Calculated properties

[GGA-PBEsol] orthorhombic TaSbO5 in Amm2, no. 38: calculated band gap = 1.2 eV
[GGA-PBEsol] tetragonal K2ZrWO6 in P4/mmm, no. 123: theoretical density = 5.646 g/cm³, mean nearest-neighbour (NN) spacing = 2.130 Å, length of lattice vector a = 4.025 Å, c = 8.157 Å, ⟨d⟩ from the Zr site to its 6 NNs = 2.079 Å
[LDA] Bi2Te2Se, nanosheet, biaxial strain ε∥ = +0.75%: effective mass of electrons = 0.08 m₀
[GGA-PBE] cubic TlCl in Fm-3m, no. 225: bulk modulus K = 18 GPa; vs lab value: TlCl (Pm-3m): bulk modulus 24 GPa (adiabatic)
[LDA] orthorhombic P2WO6 in Cmce, no. 64: theoretical density = 4.708 g/cm³, mean nearest-neighbour (NN) spacing = 1.717 Å, length of lattice vector a = 5.201 Å, unit-cell edge length b = 18.36 Å, c = 5.050 Å, ⟨d⟩ from the P site to its 5 NNs = 2.129 Å
[HSE06@PBE] Li4SiGeO6 in Cm, -1.2% uniaxial strain along [001]: calculated band gap = 6.1 eV
[vdW-DF-C09] WMoSe4, sheet: electron affinity = 3.9 eV
[GGA-PBE] Rb2TaNbO6 in P4/mmm (remark: without LO-TO splitting): highest phonon wavenumber at q = 0 (without LO–TO splitting) = 729 cm^-1
[PBE+D3(BJ)] Bi4Te3SSe2 in Pm, -3% uniaxial strain along [001]: longest Bi bond length in the first coordination shell = 3.261 Å, avg. transverse strain εT = 0.844 %
[LDA] hexagonal W3AlC2 in P63/mmc, no. 194, +1.5% isotropic strain within the (0001) plane: mean atomic volume = 12 Å^3/atom
[rev-vdW-DF2] hexagonal TaMoSe4 in P-6m2, no. 187: electronic density of states near the Fermi level (within about 0.2 eV) = 0.441 states/eV per atom
[GFN1-xTB (tight binding)] orthorhombic GeSi8C in Imm2, no. 44 (remark: without LO-TO splitting): highest phonon wavenumber at q = 0 (without LO–TO splitting) = 492 cm^-1
[LDA] HfTi3Si8 in C222, +2% biaxial strain in the (001) plane: mean atomic volume = 15 Å^3/atom
[RPBE] InAlAsSb in P3m1, at 4 GPa: calculated band gap = 0.0 eV
[HSE06@PBE] rhombohedral ordered LiTa0.5Nb0.5O3 in R3, no. 146: calculated band gap = 5.5 eV
[rVV10+U] orthorhombic TiVO4 in Pmn21, no. 31: magnetic moment = 0.2 Bohr magnetons per atom
[GGA-PBE] tetragonal Si3C in P-4m2, no. 115: electronic density of states near the Fermi level (within about 0.2 eV) = 0.123 states/eV per atom
[r²SCAN] MnCoPdNi in Pmmm, +1% biaxial strain in the (001) plane (remark: doubtful): average band velocity magnitude at EF = 4.665 10⁵ m/s
[vdW-DF-C09] cubic Rb2InCuCl6 in Fm-3m, no. 225, -1.2% isotropic strain within the (001) plane: calculated band gap = 0.0 eV
[LDA] TiSSe, nanosheet (remark: doubtful): electron affinity = 6.0 eV
[GGA-PBEsol] B2 HfPd: mean atomic volume = 18 Å^3/atom
[GGA-PBEsol] trigonal W2Mo in P-3m1, no. 164, +1.5% isotropic strain within the (0001) plane: calculated band gap = 0.0 eV
[GGA-PBEsol] monoclinic SnIn in C2/m, no. 12: theoretical density = 7.430 g/cm³, mean nearest-neighbour (NN) spacing = 3.289 Å, length of lattice vector a = 5.788 Å, unit-cell edge length b = 3.369 Å, c = 5.650 Å, conventional unit cell angle β = 108.7 deg
[r²SCAN] CuCrS2 in R3m, +3% biaxial strain in the (0001) plane, other dimensions held (remark: without LO-TO splitting): highest phonon wavenumber at q = 0 (without LO–TO splitting) = 380 cm^-1
[r²SCAN] hexagonal Co6Ge2Si in P-6, no. 174, lattice parameters set to Pt6Ge2Si values: electronic density of states near the Fermi level (within about 0.2 eV) = 0.695 states/eV per atom, spin polarisation near the Fermi level = -38.95 %, maximum spin magnetic moment on a single atom = 1.571 Bohr magnetons
[GGA-PBE] tetragonal ordered In0.75Ga0.25S in I422, no. 97 (remark: doubtful: it includes the strain energy of another functional's geometry): ΔHf = -0.4 eV atom⁻¹
[revTPSS] Ga5P2As3 in I-4m2, +0.5% uniaxial strain along [100]: calculated smallest direct gap = 0.799 eV; vs lab value: unstrained GaAs0.6P0.4 (alloy, F-43m): band gap 1.91 eV (300 K)
[WC] HgTe in F-43m: mean atomic volume = 35 Å^3/atom; vs lab value: volume 33.85 Å³/atom (diffraction)
[vdW-DF2] orthorhombic PbSnO3 in Pca21, no. 29 (remark: doubtful): directionally averaged hole effective mass (harmonic mean) = 1.899 m₀
[B3PW91] trigonal ordered HgS0.5Se0.5 in P3m1, no. 156, +1.2% isotropic strain within the (0001) plane: calculated band gap = 0.0 eV
[BLYP] monoclinic ordered Mg0.25Zn0.75O in Pc, no. 7: mean atomic volume = 13 Å^3/atom
[r²SCAN] y-Y2Si2O7, uniaxial [100] strain of +2%: directionally averaged hole effective mass (harmonic mean) = 4.434 m₀